Computed values

## Y3Al4Ge2 in P31m
DFT-r2SCAN results
cell length a: 7.096 Å
lattice parameter c: 4.181 Å

## MnAg$_2$SbSe$_4$ in Pmn2$_1$, No. 31
DFT-r2SCAN results
E$_{form}$: -0.32 eV/atom

## TiAlV2C4 in C2/m, (010) surface, 7.4 Å film
DFT-HSE06 results
electronic DOS in a window of about ±0.2 eV centered on the Fermi energy: 0.243 states/eV per atom

## Pt$_2$V$_2$S$_3$Se$_5$ in P1, No. 1, chromium dopant on a vanadium site (next to 3 S and 3 Se), 1 in 4
DFT-HSE06 results
remark: doubtful: it includes the strain energy of another functional's geometry
substitution energy: 1.12 eV

## Mo$_3$TiS$_5$Se$_3$ in Cm, No. 8, neutral sulfur monovacancy (site 4 of 5), 24-atom cell, from the pure elements
PET-OMat-S (machine-learned potential) results
remark: doubtful: it includes the strain energy of another functional's geometry
formation energy: 3.11 eV

## clinopyroxene FeCaGe$_2$O$_6$
DFT-r2SCAN results
cell length a: 10.28 Å
b-axis lattice constant: 8.897 Å
lattice parameter c: 5.383 Å
theoretical density: 4.669 g/cm³
mean nearest-neighbour distance: 1.841 Å
conventional unit-cell parameter β: 103.1 deg
observed: a = 10.178, b = 9.055, c = 5.432 Å (295 K, neutron powder diffraction, on the paper's own axes)

## Au$_9$Mg$_2$ in P-1, No. 2, neutral magnesium monovacancy, 33-atom cell, Mg-rich
r2SCAN+SOC results
remark: doubtful: it includes the strain energy of another functional's geometry
formation energy: 2.14 eV

## NbLaNaKO$_5$ in P4/nmm, No. 129, germanium dopant on a niobium site, 1 in 4
MS1 results
remark: doubtful: it includes the strain energy of another functional's geometry
substitution energy: 5.96 eV